{"formula": "Ba₂La₂O₅ (barium lanthanum oxide)", "sg": "P4/mmm, tetragonal", "xc": "DFT (PBEsol)", "remark": "doubtful", "hole conductivity effective mass (directional harmonic mean) [m0]": 1.040}
{"formula": "titanium diselenide", "sg": "Pa-3, cubic", "xc": "HSE06+D3(BJ)", "calculated band gap [eV]": 0.00, "expt.": "TiSe2 (1T, normal state (1x1x1), P-3m1): band gap 0.07 eV (300 K, earlier equilibrium experiments)"}
{"formula": "Ta-Mo-Pd compound Ta₂MoPd₉", "sg": "P4/mmm, tetragonal", "xc": "SevenNet-l3i5 (machine-learned potential)", "remark": "without LO-TO splitting", "highest Γ-point phonon frequency [cm^-1]": 190}
{"formula": "iridium diboride", "sg": "Pmmn, orthorhombic", "case": "at a pressure of 15 GPa", "xc": "LDA (VWN)", "density of states within about 0.2 eV of the Fermi energy [states/eV per atom]": 0.260}
{"formula": "B2 CoFe", "sg": "Pm-3m", "case": "-0.8% uniaxial strain along [001]", "xc": "DFT (PBEsol)", "magnetization M [Bohr magnetons per atom]": 2.23, "expt.": "unstrained CoFe (Pm-3m): saturation moment per atom 2.42 μB (ordered alloy)"}
{"formula": "Ag-Cu-Sn compound AgCu₂Sn₄", "sg": "R-3m, rhombohedral", "xc": "DFT-LDA", "volume [Å³ per atom]": 20.5}
{"formula": "Cs₆OSe₂", "sg": "P-3m1, trigonal", "xc": "hybrid DFT (HSE06)", "calculated smallest valence-to-conduction band gap at the same k-point [eV]": 2.843, "hole conductivity effective mass (directional harmonic mean) [m0]": 1.210}
{"formula": "C6H8B2Se4", "sg": "P-1", "xc": "DFT-LDA", "remark": "doubtful: it includes the strain energy of another functional's geometry", "E_form [eV atom⁻¹]": 0.00}
{"formula": "Mg₃Cd₃SSe₅", "sg": "P3m1, trigonal", "xc": "PET-OMat-S (machine-learned potential)", "G_Hill [GPa]": 16.10, "polycrystalline Young's modulus (Hill) [GPa]": 43.21, "elastic modulus C11 [GPa]": 67.97, "elastic modulus C12 [GPa]": 37.34, "elastic modulus C13 [GPa]": 31.66, "elastic modulus C33 [GPa]": 72.33}
{"formula": "GaSb₂Se", "sg": "R3m, rhombohedral", "case": "shear strain of +5.4% between the [0001] and [11-20] directions", "xc": "HSE06+D3(BJ)", "calculated band gap [eV]": 0.00}
{"formula": "KPH", "sg": "P1, triclinic", "case": "+1.5% uniaxial strain parallel to [100]", "xc": "CAM-B3LYP", "calculated smallest valence-to-conduction band gap at the same k-point [eV]": 5.630}
{"formula": "MgRhF₆ (magnesium rhodium fluoride)", "sg": "P-3, trigonal", "xc": "DFT (r2SCAN)", "magnetization M [Bohr magnetons per atom]": 0.12}
{"formula": "Sc-Ir-In compound Sc₅IrIn₄", "sg": "P4/mmm, tetragonal", "case": "(001) in-plane biaxial strain of -1%", "xc": "vdW-DF-C09", "calculated band gap [eV]": 0.00}
{"formula": "Ru-Co compound Ru₅Co₃", "sg": "Im-3m, cubic", "xc": "hybrid DFT (HSE06)", "remark": "doubtful", "magnetization M [Bohr magnetons per atom]": 2.00}
{"formula": "Li₂Al₂SeS₃", "sg": "Fmm2, orthorhombic", "case": "P1 configuration, 67% heteroatomic pairs", "xc": "DFT (PBEsol)", "remark": "doubtful: it relaxed to a cell whose proportions differ from the given one's by over 8%", "volume [Å³ per atom]": 20.3}
{"formula": "MnRh5Ga6", "sg": "Immm", "xc": "PET-OMat-S (machine-learned potential)", "volume [Å³ per atom]": 13.7}
{"formula": "SrYAgSe3", "sg": "Cmcm", "case": "+1.5% biaxial strain in the (100) plane", "xc": "MACE-MPA-0 (machine-learned potential)", "volume [Å³ per atom]": 26.6}
{"formula": "α-O", "sg": "C2/m", "xc": "HSE06+D3", "calculated band gap [eV]": 4.30}
{"formula": "Cr4AgHgSe8", "sg": "F-43m", "xc": "DFT (r2SCAN)", "volume [Å³ per atom]": 22.2}
{"formula": "Bi₂Sb₄SeTe₈", "sg": "P3m1, trigonal", "case": "shear strain of +6.75% between the [1-100] and [11-20] directions", "xc": "HSE06+D3", "mean nearest-neighbor separation [Å]": 2.959, "minimum distance from Bi to its nearest neighbors [Å]": 3.006, "largest Bi–ligand distance in the first coordination shell [Å]": 3.232}
{"formula": "Mn-Pd compound Mn₇Pd₉", "sg": "I4/mmm, tetragonal", "case": "at a pressure of 12 GPa", "xc": "PBEsol+DMFT", "remark": "not the ground state", "maximum PM-phase persistent d-shell moment [μB]": 3.985, "largest instantaneous d-shell moment m_inst [μB]": 4.069}
{"formula": "ZrNi8", "sg": "I4/mmm", "case": "spins ferromagnetic", "xc": "DFT (r2SCAN)", "volume [Å³ per atom]": 11.6}
{"formula": "InAlPSb", "sg": "P-4m2", "case": "on the lattice of InGaPSb", "xc": "PET-MAD-S 1.6 (machine-learned potential)", "elastic modulus C44 [GPa]": 37.71, "νH": 0.289, "longitudinal sound velocity vl (polycrystalline) [km/s]": 4.649, "polycrystalline transverse sound velocity [km/s]": 2.533, "Debye temperature (elastic) [K]": 279.9}
{"formula": "Ca-Mn-Sn compound CaMn₂Sn₂", "sg": "Fmmm, orthorhombic", "case": "at the lattice parameters of CaAg₂Sn₂", "xc": "DFT (r2SCAN)", "calculated band gap [eV]": 0.00}